Computed values

DFT-PBEsol gives WIn2SbO8 in Cmmm a frequency of the lowest Γ-point optical mode (negative values denote imaginary frequencies) of 92.48 cm⁻¹.
r2SCAN+SOC gives AlInGa2N2As2 in Pm (+1.5% biaxial strain parallel to (001)) an average volume per atom of 18 A^3/atom.
DFT-PBEsol gives magnesium fluorotitanate in Fm-3m a static dielectric constant ε0 of 6.
HSE12 gives rocksalt cadmium(II) selenide (+1% biaxial strain parallel to (001)) (remark: doubtful) a computed Eg^dir of 2.178 eV. In the lab, unstrained CdSe (wurtzite, P63mc) shows a band gap of 1.75 eV (300 K).
LDA+U gives platinum(IV) oxide in P-3m1 (lattice fixed to that of NiO2) a computed bandgap energy of 1.7 eV. Experimentally, PtO2 (P-3m1) has a band gap of 1.3 eV (film, optical).
optB88-vdW gives Ba3GaO in Pm-3m (lattice fixed to that of Ca3GaO) a computed bandgap energy of 0.0 eV.
DFT-HSE06 gives molybdenum monophosphide in P-6m2 (+1% biaxial strain parallel to (11-20)) a DOS within ~0.2 eV of EF of 0.290 states/eV per atom, an average Fermi velocity of 7.842 10⁵ m/s, a strain-induced change in total energy of 4.689 meV per atom and a mean in-plane stress σ∥ (positive = tensile) of 5.287 GPa.
DFT-PBEsol predicts that Hf4Ta4SiGe3 in Amm2 has a DOS within ~0.4 eV of EF of 0.468 states/eV per atom.
DFT-PBEsol predicts that K2InScS4 in P-3m1 has a harmonic mean of the directional hole effective masses of 0.565 m0, an isotropic shear modulus μ (Hill approximation) of 29.20 GPa, a VRH Young's modulus of 73.42 GPa, a single-crystal elastic constant C11 of 93.98 GPa and a single-crystal elastic constant C12 of 35.02 GPa.
DFT-r2SCAN predicts that AlBN2 in Pmn21 (at 12 GPa) has a largest N–ligand distance in the first coordination shell of 1.849 Å and a relative volume change of -4.186 %.
DFT (LDA) gives Mg3Rh2PtIn3 in P-62m a formation enthalpy of -0.5 eV/atom.
DFT-PBEsol predicts that rubidium hexafluorohafnate(IV) in Fm-3m has a formation enthalpy of -3.4 eV/atom.
r2SCAN+D3(BJ) predicts that K3RbBeAs2 in R3m (remark: doubtful) has a harmonic mean of the directional hole effective masses of 2.603 m0.
r2SCAN+D3(BJ) predicts that 1T-vanadium(IV) selenide in P-3m1 (uniaxial [0001] strain of +2%) has a unit cell dimension a of 3.394 Å, a unit-cell edge length c of 6.202 Å, a ρ of 5.606 g/cm³, an average nearest-neighbour interatomic distance of 2.490 Å, a d_min(V–first shell) of 2.490 Å and a largest V–ligand distance in the first coordination shell of 2.490 Å. Experiment gives unstrained VSe2 (CdI2 type (C6), P-3m1) a = 3.36, c = 6.13 Å.
DFT-HSE06 predicts that NbWSbP in Imm2 (on the lattice of NbWAsP) has a DOS within ~0.2 eV of EF of 0.298 states/eV per atom and an average Fermi velocity of 6.126 10⁵ m/s.
PET-OMat-S (machine-learned potential) predicts that Mg4VO5 in I4/m (remark: not the ground state) has a bulk elastic modulus of 142 GPa.
DFT-PBEsol gives LiBaP in P4/nmm an average volume per atom of 24 A^3/atom.
DFT-r2SCAN gives Al2InGa in P4/mmm a ρ of 5.241 g/cm³, an average nearest-neighbour interatomic distance of 2.880 Å and an Al-site bond length averaged over the 12 nearest neighbours of 2.992 Å.
DFT-r2SCAN gives CsAlTe2 in C2 (remark: doubtful; without LO-TO splitting) a maximum zone-center phonon frequency (no LO-TO splitting) of 366 cm⁻¹.
HISS predicts that NiNbP2 in P63/mmc (lattice fixed to that of NiMoP2) has a computed bandgap energy of 0.0 eV.
DFT-r2SCAN predicts that Heusler Co2MnGa has a formation enthalpy of -0.2 eV/atom. In experiments on it, the formation enthalpy is -120 kJ/mol (powder, 298 K, high-temperature direct synthesis calorimetry).
DFT-r2SCAN predicts that Ga3In2N4Sb in Cm has a frequency of the lowest Γ-point optical mode (negative values denote imaginary frequencies) of 53.83 cm⁻¹.
revPBE0 gives LiIrSe2 in R-3m (+3% (11-20) biaxial strain, out-of-plane dimension fixed) a computed bandgap energy of 2.4 eV.
DFT-HSE06 predicts that Mg2PbSiP4 in I-4 has a formation enthalpy of -0.3 eV/atom.